First-principles data

| Compound | Space group | Method | Result | experiment |
|---|---|---|---|---|
| CsV₃O₆(SeO₃)(TeO₃) | No. 173 | DFT (r2SCAN) | computed smallest direct band-gap energy Eg,dir 2.87 eV | - |
| BaIn₂O₄ | No. 227 | r2SCAN+rVV10 | volume 15.9 Å^3/atom | BaIn2O4 (P21/c): volume = 14.68 Å³/atom (diffraction) |